DFT results

Formula, Symmetry, Case, Theory, Remark, Computed Eg^dir [eV], experimental value
(010)-oriented GaAl2P3 surface, "Imm2, No. 44", 5.8 Å thin film, HSE06@PBE, -, 1.430, -
YScN2, "P4/mmm, No. 123", -, DFT-HSE06, -, 1.016, -
InGaTe5, I-4, -, DFT-PBEsol, -, 0.787, -
GeSb2Te4, R3m, "sheet, 1 layer", rev-vdW-DF2, -, 0.560, -
rhombohedral Bi2Se3, R-3m, "sheet, 3 layers", DFT-HSE06, -, 0.790, "Bi2Se3 (tetradymite-type, 6 quintuple layers, R-3m): optical gap 0.5 eV (few layers, film, 6 layers, optical absorption)"
InGaPAs, "R3m, No. 160", -, DFT-r2SCAN, -, 0.465, -
(001)-oriented orthorhombic BaCl2 surface, "Pnma, No. 62", 4.7 Å thin film, LAK, -, 6.439, -
(11-20)-oriented NaBiSSe surface, "R3m, No. 160", 4.1 Å thin film, HSE06@PBE, -, 3.085, -
WMoS2Te2, "Cm, No. 8", -, DFT-HSE06, -, 1.733, -
LiP5, Pna21, "(100) surface, 15.8 Å film", DFT-PBE, "doubtful: the cells may differ in a second way, such as a distortion that only some of them made, so their differences needn't come from the stated change", 0.839, -
orthorhombic CsPbBr3, -, -, DFT-HSE06, -, 3.819, -
ε-InSe, -, "freestanding sheet, 2L", HSE06@PBE, -, 1.680, "InSe (P-6m2): optical gap 1.9 eV (film, 2 layers, 300 K, photoluminescence)"
SnSiO4, Cmmm, -, HSE06@PBE, -, 4.039, -
(110)-oriented LaSO surface, "Cmce, No. 64", 10.7 Å thin film, revTPSS, -, 2.111, -
HgZnS2, "P3m1, No. 156", -, DFT-PBEsol, -, 0.386, -
(11-20)-oriented SrCdF4 surface, "R-3m, No. 166", 7.9 Å thin film, HSEsol, -, 6.326, -
(100)-oriented rutile TiO2 surface, -, 6.9 Å thin film, DFT-HSE06, -, 3.735, "bulk TiO2 (rutile, P42/mnm): smallest direct gap 3.2 eV"
SnSb2Te4, "R-3m, No. 166", "freestanding sheet, 2L", DFT-HSE06, -, 0.660, -
HfZrS2Se2, "Cm, No. 8", "freestanding sheet, 2L", DFT (LDA), -, 0.503, -
(010)-oriented AgAlSSe surface, "Cc, No. 9", 8.2 Å thin film, DFT-HSE06, -, 2.950, -
β-MgCl2, "P-3m1, No. 164", "freestanding sheet, 2L", HSE06@PBE, -, 7.306, bulk MgCl2 (R-3m): band gap 9.2 eV
Ge2SSe, P21/m, "sheet, 3 layers", HSE06@PBE, -, 1.593, "bulk Ge2SSe (alloy, Pnma): smallest direct gap 1.38 eV (polarised absorption and photoreflectance)"
(11-20)-oriented Al2CO surface, "P-6m2, No. 187", 8.6 Å thin film, HSEsol, -, 3.498, -
(010)-oriented In4AlAs5 surface, "Cm, No. 8", 6.5 Å thin film, DFT-HSE06, -, 1.438, -
AlN, -, "(001) surface slab, thickness ~10 Å, In replacing the outermost Al atoms", r2SCAN+rVV10, -, 1.600, -
InGa3Se4, "Cm, No. 8", -, rev-vdW-DF2, -, 0.432, -
ZnO, F-43m, "(110) surface, 6.5 Å film", HSE06@PBE, -, 3.020, "bulk ZnO (zinc blende, F-43m): band gap 3.27 eV"
orthorhombic GeS, -, "freestanding sheet, 1 monolayer", DFT (LDA), -, 1.672, "bulk GeS (Pnma): smallest direct gap 1.7 eV (single crystal, 20 K, photoreflectance)"
(010)-oriented fergusonite YNbO4 surface, -, 16.4 Å thin film, HSE06@PBE, -, 5.374, bulk YNbO4 (C2/c): band gap 4.1 eV
Ta2O5, Cmmm, "(010) surface, 6.6 Å film", PBE0@PBE, -, 5.378, "bulk Ta2O5 (Amm2): band gap 4.0 eV (powder, diffuse reflectance)"
cooperite (PtS), -, "(101)-oriented surface, 12.1 Å thin film", HSE06@PBE, -, 1.592, "PtS (tetragonal, B17, P42/mmc): band gap 0.64 eV (polycrystal, thermal gap, p-type)"
In3Ga2As4Sb, "Imm2, No. 44", -, DFT-r2SCAN, doubtful: the gap is so narrow that the bands may be crossed or inverted, 0.023, -